We ran SCAN0 on CuTl$_{3}$As$_{2}$Se$_{2}$ (space group P$\bar{4}$m2) (cell parameters taken from CuIn$_{3}$As$_{2}$Se$_{2}$) (remark: doubtful: the k-mesh, or the interpolation on it, may be too coarse) and found that its computed smallest direct gap is 0.437 eV.

When Hg$_{2}$Zn$_{3}$Se$_{4}$Te (space group R3m) (-1% isotropic strain within the (0001) plane) is calculated with HSE06, the computed smallest direct gap is 0.617 eV, the energy relative to the unstrained cell is 1.679 meV/atom and the mean in-plane stress, positive in tension is -1.008 GPa.

When wurtzite MgSe (space group P63mc) (+1% biaxial strain in the (0001) plane) is calculated with HSE06, the computed smallest direct gap is 3.521 eV. Experiment gives unstrained MgSe (zincblende, F-43m) a band gap of 4.0 eV.

When ordered Zr$_{0.75}$Hf$_{0.25}$O$_{2}$ (space group I$\bar{4}$2m) is calculated with GLLB-SC, the computed smallest direct gap is 7.359 eV.

We ran MVS on Al$_{3}$NPAs (space group Imm2) (+1% strain applied along the [010] axis) and found that its computed smallest direct gap is 1.270 eV.

When SrSnV2O8 (space group P-3m1) (-4.5% biaxial strain in the (11-20) plane) is calculated with DD-RSH-CAM, the computed smallest direct gap is 6.922 eV.

We ran HSE06 on ordered Sc$_{0.625}$Ga$_{0.375}$N (space group Pmmm) and found that its computed smallest direct gap is 1.798 eV.

When LiMgInO3 (space group Imm2) is calculated with ωB97X, the computed smallest direct gap is 9.541 eV.

When the francium potassium fluoride FrK$_{2}$F$_{3}$ (space group P$\bar{3}$m1) (-1.2% strain applied along the [0001] axis) is calculated with HSE06, the computed smallest direct gap is 7.174 eV, the energy relative to the unstrained cell is 0.310 meV/atom and the uniaxial stress, positive in tension is -0.348 GPa.

We ran QSGW on intermetallic TiRuAl$_{2}$ (space group F$\bar{4}$3m) and found that its computed smallest direct gap is 0.810 eV.

We ran HSE06 on ordered Mg$_{0.75}$Zn$_{0.25}$O (space group C2/m) (at 1.5 GPa) and found that its computed smallest direct gap is 5.701 eV.

When SiCl4 (space group I-42m) (on the lattice of SiBr4) is calculated with HSE06+D3, the computed smallest direct gap is 7.388 eV.

When AgLiCdO2 (space group C2/m) (on the lattice of NaLiCdO2) is calculated with PBEsol, the computed smallest direct gap is 0.148 eV.

When α-germanium telluride is calculated with DD-r²SCANH, the computed smallest direct gap is 0.963 eV.

We ran r²SCAN50 on the silver mercury zirconium telluride Ag$_{2}$HgZrTe$_{4}$ (space group I$\bar{4}$2m) and found that its computed smallest direct gap is 3.425 eV.

We ran HSE06 on Cs2CdS2 (space group Ibam) (+1.6% biaxial strain in the (010) plane) and found that its computed smallest direct gap is 3.205 eV.

We ran TM on intermetallic LiHfRhPb (space group F$\bar{4}$3m) and found that its computed smallest direct gap is 1.743 eV.

We ran PBEsol on Cd$_{4}$HgS$_{4}$Te (space group Imm2) (-2% isotropic strain within the (001) plane) (remark: doubtful: the gap is so narrow that the bands may be crossed or inverted) and found that its computed smallest direct gap is 0.112 eV.

We ran HSE06 on the lithium titanium nitride Li$_{2}$TiN$_{2}$ (space group P$\bar{3}$m1) (cell parameters taken from Li$_{2}$HfN$_{2}$) and found that its computed smallest direct gap is 2.349 eV.

We ran AK13 on α-Bi2SeO5 (space group Aem2) (-1.6% biaxial strain in the (100) plane) and found that its computed smallest direct gap is 3.824 eV.

When ordered Ge$_{0.4}$Si$_{0.6}$ (space group Imm2) is calculated with HISS, the computed smallest direct gap is 1.224 eV.

When Ga$_{2}$SeTe$_{2}$ (space group Imm2) (at 8 GPa) is calculated with WC, the computed smallest direct gap is 0.619 eV. When Ga2SeTe2 (defect zincblende with ordered vacancy planes, F-43m) at ambient pressure is measured, the band gap is 1.22 eV (optical transmission and reflectance).

We ran HSE06+D3(BJ) on In2SSeTe (space group #11) (on the lattice of Sb2SSeTe) and found that its computed smallest direct gap is 0.994 eV.

We ran TASK on AcLaLi4K2As4 (space group C2/m) (+1% biaxial strain in the (001) plane, other dimensions held) and found that its computed smallest direct gap is 1.980 eV.